crystal & symmetry & case & functional & remark & result & measured \\
\hline
ZrSc2PbO6 & No. 14 & - & PBEsol & - & mean Pb-site bond distance (CN = 4) 2.474 Å & - \\
CuBa2Te3 & No. 174 & - & PBE+D3(BJ) & - & total DOS at the Fermi energy 1.468 states/eV per atom & - \\
Zn2CdCuO4 & No. 38 & - & PET-OMat-S (machine-learned potential) & without LO-TO splitting & highest phonon wavenumber at q = 0 (without LO–TO splitting) 545 cm⁻¹ & - \\
Ag3LiI4 & No. 12 & - & PBE & - & average volume per atom 29.0 Å³ per atom & - \\
Sn2Sb2O7 & No. 14 & - & PBEsol & - & average volume per atom 19.0 Å³ per atom & - \\
ordered Ta0.5Nb0.5SiC2 & No. 156 & P3m1 order with 10% unlike pairs & PBEsol & - & average volume per atom 12.1 Å³ per atom & - \\
GaInNAs & No. 160 & - & r²SCAN & - & average volume per atom 19.0 Å³ per atom & - \\
Pt6FeMn & No. 123 & - & AM05 & - & calculated band-gap energy 0.00 eV & - \\
ZrPtSe4 & - & sheet & HSEsol & - & calculated minimum direct band gap 1.556 eV & - \\
Ga2AlPAs2 & P3m1 & +1.5% biaxial strain in the (11-20) plane, other dimensions held & PBEsol & without LO-TO splitting & highest phonon wavenumber at q = 0 (without LO–TO splitting) 398 cm⁻¹ & - \\
ordered Mg0.5Zn0.5O & No. 115 & -1% biaxial strain in the (001) plane & LDA & - & energy difference ΔE with respect to the unstrained lattice 0.773 meV per atom; average in-plane stress (tensile positive) -1.064 GPa & - \\
fcc Cu & - & at 2.5 GPa & PET-MAD-S 1.6 (machine-learned potential) & - & average volume per atom 11.3 Å³ per atom & Cu (Fm-3m) at ambient pressure: volume = 11.81 Å³/atom (diffraction) \\
WZrC2 & No. 25 & -3% uniaxial strain along [001] & WC & - & D(E) averaged from about 0.2 eV below to about 0.2 eV above EF 0.730 states/eV per atom; Fermi-surface average of vF 3.044 10⁵ m/s & - \\
AgGd5S8 & No. 82 & - & PBE+U & - & formation enthalpy -2.09 eV/atom & - \\
Ta2O5 & No. 139 & at 6 GPa & HSE06@PBE & - & calculated minimum direct band gap 3.581 eV & Ta2O5 (Amm2) at ambient pressure: band gap = 4.0 eV (powder, diffuse reflectance) \\
ReW3Se8 & No. 25 & - & LDA & - & calculated band-gap energy 0.00 eV & - \\